Cd2Zn3Se3Te2 (R3m) (at 2 GPa) was studied in optB88-vdW (remark: doubtful: the gap is so narrow that the bands may be crossed or inverted), where its calculated energy band gap equals 0.05 eV.
Sr2CaBi2 (Cmc21) (+1% biaxial strain in the (001) plane) was studied in r²SCAN (remark: doubtful: it relaxed to a cell whose proportions differ from the given one's by over 8%), where its calculated energy band gap equals 1.10 eV.
Within GW (G₀W₀@HSE06), RbK3I4 (Cmmm) (on the lattice of RbTl3I4) is found to have a calculated energy band gap of 6.43 eV.
RuNi4Al5 (P4/mmm) (+1.5% uniaxial strain along [001]) was studied in GGA-PBEsol, where its calculated energy band gap equals 0.00 eV.
RhPtAgAl (F-43m) (at 10 GPa) was studied in r²SCAN+SOC, where its calculated energy band gap equals 0.00 eV.
Within DD-RSH-CAM, r-BN (+3% shear strain between [1-100] and [11-20]) is found to have a calculated energy band gap of 6.51 eV. When unstrained BN (3-layer polytype, R3m) is measured, the optical gap is 5.95 eV (8 K, micro-photoluminescence).
Cd2Hg2Te3S (P1) (-3% uniaxial strain along [001], other dimensions held) was studied in optB88-vdW, where its calculated energy band gap equals 0.00 eV.
Within revTPSS, Pb2Cd2SnSe5 (P-1) is found to have a calculated energy band gap of 0.50 eV.
Li12As2BiP (Imm2) was studied in LDA, where its calculated energy band gap equals 0.30 eV.
C6Cl4O2 (P21/c) (at 3 GPa) was studied in DD-PBE0, where its calculated energy band gap equals 2.90 eV.
CrMoFe2As4 (Pm) was studied in GGA-PBEsol, where its calculated energy band gap equals 0.00 eV.
Within HSE06+D3(BJ), ZrTi4S10 (P-3m1) is found to have a calculated energy band gap of 0.83 eV.
SiBr4 (C2/c) (at 8 GPa) was studied in revTPSS, where its calculated energy band gap equals 4.15 eV.
Within HSE, BSiSbN4 (R3) is found to have a calculated energy band gap of 4.03 eV.
IrB2 (Pmmn) (at 20 GPa) was studied in HSE, where its calculated energy band gap equals 0.00 eV.
InTi3Bi5 (P6/mmm) was studied in HSE, where its calculated energy band gap equals 0.00 eV.